Simulation summary

r2SCAN gives monoclinic Cd2GaNaSSe3 [Cm] a mean distance from S to its 4 nearest neighbours of 2.533 Å and a mean distance from Se to its 4 nearest neighbours of 2.640 Å.

r2SCAN predicts that hexagonal B6Hf2Ti [P6/mmm] (on the lattice of ScHf2B6) has a resistivity from phonons at 300 K (in the basal plane) of 6.813 μΩ cm, a resistivity from phonons at 300 K (along c) of 8.160 μΩ cm, an electron-phonon coupling constant λ of 0.137 and an electrons' mean free path at 300 K of 33.54 nm.

r²SCAN+D3(BJ) gives 4H-S2Sn (-2.4% uniaxial strain along [11-20]) a volume of 23 Å³/atom.

AM05 gives ZrPdCu4 [F-43m] a formation energy of -0.3 eV/atom.

PBEsol predicts that CuNO3 [R-3c] has a formation energy of -0.3 eV/atom.

PBEsol gives orthorhombic Al2As2InN [Imm2] a calculated band gap of 0.0 eV.

r2SCAN predicts that rhombohedral ordered PbSi0.25Ge0.75 [R3m] (on the lattice of Sn4SiGe3) has a mean distance to the nearest neighbour of 2.575 Å and a mean distance from the Pb site to its 4 nearest neighbours of 2.745 Å.

r2SCAN gives tetragonal AlNi4Zn3 [I4/mmm] (at 7.5 GPa) a lowest optical phonon at the zone centre (negative if imaginary) of 176.4 cm⁻¹.

SOGGA predicts that Ga2Se3 [I41md] has a lowest optical phonon at the zone centre (negative if imaginary) of 42.18 cm⁻¹, a mean electronic relative permittivity of 6.335, a long-wavelength refractive index (mean over directions) of 2.517 and a birefringence (extraordinary less ordinary index) of -0.103. Measurements on Ga2Se3 (F-43m) find a refractive index of 2.7 (Wemple-DiDomenico fit to the index from reflectance below the gap). Measurements on Ga2Se3 (phase not stated) find an electronic permittivity of 8.9.

PBEsol gives orthorhombic Mg4N2Se [Cmcm] a volume of 14 Å³/atom.

r2SCAN predicts that rhombohedral La2PtS [R-3m] (on the lattice of La2PtSe) (remark: without LO-TO splitting) has a highest zone-center phonon of 185 cm-1.

SevenNet-l3i5 (machine-learned potential) gives tetragonal MoV3 [P4/mmm] (remark: without LO-TO splitting) a highest zone-center phonon of 224 cm-1.

PBEsol predicts that orthorhombic MoTaTiW [Pmmm] has a density of states within about 0.2 eV of the Fermi level of 1.236 states/eV per atom, a mean Fermi velocity of 4.795 10⁵ m/s, a shear modulus (Hill average) of 54.67 GPa, a Young's modulus (Hill average) of 151.6 GPa, a Drude plasma energy (mean over directions) of 7.966 eV and a resistivity times mean free path, ρλ (mean over directions) of 4.676 10⁻¹⁶ Ω m².

TASK gives rhombohedral CsS2Y [R-3m] a calculated band gap of 3.6 eV.

r2SCAN predicts that tetragonal Br6Cs2Te [I4/mmm] has a calculated smallest direct gap of 2.479 eV.

PBEsol gives hexagonal B2Fe [P6/mmm] (remark: without LO-TO splitting) a highest zone-center phonon of 808 cm-1.

BEEF-vdW predicts that tetragonal Ga5YZn [P4/mmm] has a density of states within about 0.2 eV of the Fermi level of 0.328 states/eV per atom.

rVV10 gives Mg2ScPb [P4/mmm] (on the lattice of Mg2ScSn) a density of states within about 0.2 eV of the Fermi level of 0.403 states/eV per atom and a mean Fermi velocity of 6.104 10⁵ m/s.

r²SCAN-L predicts that cubic IrMo3 [Pm-3n] has a density of states within about 0.4 eV of the Fermi level of 1.149 states/eV per atom.

M08-SO gives rhombohedral MgSeSrTe [R3m] a calculated smallest direct gap of 4.358 eV.

SOGGA predicts that cubic Al7Co [Fm-3m] (on the lattice of CoPd7) (remark: without LO-TO splitting) has a highest zone-center phonon of 439 cm-1.

r2SCAN predicts that orthorhombic ordered Sn0.4Si0.6 [Imm2] (on the lattice of Ge2Si3) has a mean distance to the nearest neighbour of 2.359 Å and a mean distance from the Sn site to its 4 nearest neighbours of 2.471 Å.

r2SCAN predicts that rhombohedral NbO6Pb2Sc [R-3] has a formation energy of -2.5 eV/atom.

SG4 predicts that rhombohedral Mo2Nb3Ta2 [R-3m] has a density of states within about 0.2 eV of the Fermi level of 0.937 states/eV per atom.